Calculated properties

With GGA-PBEsol, we obtain for CuPt-ordered Al0.5Ga0.5As a theoretical lowest direct band-gap energy E_dir of 0.594 eV.
Calculations on YAlGa2N4 (I-4) (+0.8% uniaxial strain along [001]) with HSE06@PBE yield a theoretical lowest direct band-gap energy E_dir of 3.698 eV.
Calculations on Lu2ScAlO6 (I4/m, no. 87) (at 16 GPa) with GGA-PBE yield a theoretical lowest direct band-gap energy E_dir of 3.571 eV.
With HSE06@PBE, we obtain for ordered MoS0.5Se1.5 (P-3m1, no. 164) a theoretical lowest direct band-gap energy E_dir of 1.911 eV.
Calculations on HfNF (P-1, no. 2) (-1% biaxial strain in the (001) plane) with HSE06@PBE yield a theoretical lowest direct band-gap energy E_dir of 4.379 eV.
With GGA-PBEsol, we obtain for CuInSn2P4 (I-4, no. 82) (+1.2% shear strain between [100] and [001]) (remark: doubtful: the gap is so narrow that the bands may be crossed or inverted) a theoretical lowest direct band-gap energy E_dir of 0.142 eV.
With GGA-PBE, we obtain for MoSSe (P-6m2, no. 187) (+2% biaxial strain in the (0001) plane) a theoretical lowest direct band-gap energy E_dir of 0.634 eV.
With GGA-PBE, we obtain for Ti2Sn3O10 (Cmmm) a theoretical lowest direct band-gap energy E_dir of 1.651 eV.
With PBE0, we obtain for O1-NiO2 (P-3m1) a theoretical lowest direct band-gap energy E_dir of 3.150 eV.
With HSE06@PBE, we obtain for ordered Sn0.5GeSi1.5N4 (Pm, no. 6) a theoretical lowest direct band-gap energy E_dir of 4.040 eV.
Calculations on ordered GaP0.375As0.625 (P2, no. 3) (-1.5% uniaxial strain along [100]) with r²SCAN yield a theoretical lowest direct band-gap energy E_dir of 1.409 eV.
With HSE, we obtain for wurtzite AlN (P63mc) (-1.6% uniaxial strain along [0001]) a theoretical lowest direct band-gap energy E_dir of 5.339 eV. When unstrained AlN (2H, P63mc) is measured, the band gap is 6.2 eV (300 K).
With B3LYP, we obtain for ordered NaTa0.5Nb0.5O3 (Fm-3m, no. 225) a theoretical lowest direct band-gap energy E_dir of 3.543 eV.
Calculations on rutile HfO2 with PBE0@PBE yield a theoretical lowest direct band-gap energy E_dir of 6.601 eV. Experiment gives HfO2 (phase not stated) a smallest direct gap of 5.9 eV.
Calculations on ordered ZnS0.25Se0.25Te0.5 (Pm, no. 6) (at 1.5 GPa) with HSE06@PBE yield a theoretical lowest direct band-gap energy E_dir of 1.759 eV.
With HSE06@PBE, we obtain for In5AlP6 (Pm, no. 6) (+1% biaxial strain in the (001) plane) a theoretical lowest direct band-gap energy E_dir of 1.351 eV.
With HSE06@PBE, we obtain for Ge4S2SeTe (Cm) (+3% uniaxial strain along [001]) a theoretical lowest direct band-gap energy E_dir of 0.523 eV.
With HSE06@PBE, we obtain for ordered In0.75Al0.25N (Pm, no. 6) a theoretical lowest direct band-gap energy E_dir of 1.350 eV.
Calculations on LaHO2 (P21/m) (-1.5% biaxial strain in the (001) plane) with GGA-PBEsol yield a theoretical lowest direct band-gap energy E_dir of 4.124 eV.
With DFT-LDA, we obtain for ordered ZnSe0.75Te0.25 (Pmm2, no. 25) a theoretical lowest direct band-gap energy E_dir of 0.913 eV.
With vdW-DF, we obtain for GaBN2 (P-62m) (at 1 GPa) a theoretical lowest direct band-gap energy E_dir of 2.271 eV.
Calculations on ordered Sn0.125Ge0.125Si0.75 (R3m, no. 160) (+3.6% biaxial strain in the (0001) plane, other dimensions held) with B3PW91 (remark: doubtful: the step to a band edge, which was taken from another method's bands, may not hold here) yield a theoretical lowest direct band-gap energy E_dir of 1.030 eV.
Calculations on Mg3Al2N4 (C2/c, no. 15) (+3% biaxial strain in the (100) plane, other dimensions held) with HSE06@PBE yield a theoretical lowest direct band-gap energy E_dir of 3.445 eV.
With PBE0, we obtain for Tl4PbTe3 (I4/mcm) (+0.75% biaxial strain in the (001) plane) a theoretical lowest direct band-gap energy E_dir of 1.163 eV. Experiment gives unstrained Tl4PbTe3 (tetragonal, I4/mcm) a band gap of 0.19 eV (single crystal, ellipsometry / UV-vis diffuse reflectance).
Calculations on ordered In0.5Ga0.5S0.5Se0.5 (P-6m2, no. 187) (+1.5% biaxial strain in the (0001) plane, other dimensions held) with HSE06@PBE yield a theoretical lowest direct band-gap energy E_dir of 1.026 eV.
Calculations on Ba2TiSnO6 (Pmm2, no. 25) (+1.5% biaxial strain in the (001) plane, other dimensions held) with RPBE yield a theoretical lowest direct band-gap energy E_dir of 1.865 eV.
Calculations on ScCu2AlO4 (C2/m, no. 12) with r2SCAN0 yield a theoretical lowest direct band-gap energy E_dir of 4.511 eV.
Calculations on InGaSTe (Pm) (+2.4% biaxial strain in the (001) plane) with HSE06@PBE yield a theoretical lowest direct band-gap energy E_dir of 1.405 eV.
Calculations on Tl2TeI6 (Fm-3m, no. 225) with DFT-LDA yield a theoretical lowest direct band-gap energy E_dir of 1.305 eV. In experiments on Tl2TeI6 (P21/c), the optical gap is 1.47 eV (optical).
With HSE06+D3(BJ)-ATM, we obtain for hexagonal BaTiO3 (P63/mmc) (+2% uniaxial strain along [1-100], other dimensions held) a theoretical lowest direct band-gap energy E_dir of 3.204 eV. When unstrained BaTiO3 (tetragonal, P4mm) is measured, the smallest direct gap is 3.13 eV (single crystal, 298 K, from k^2 extrapolation, optical absorption edge).
With r2SCAN0, we obtain for spinel Na2WO4 (-4.5% uniaxial strain along [111]) a theoretical lowest direct band-gap energy E_dir of 7.886 eV.
Calculations on ScAlO3 (C2/m, no. 12) with GGA-PBEsol yield a theoretical lowest direct band-gap energy E_dir of 4.027 eV.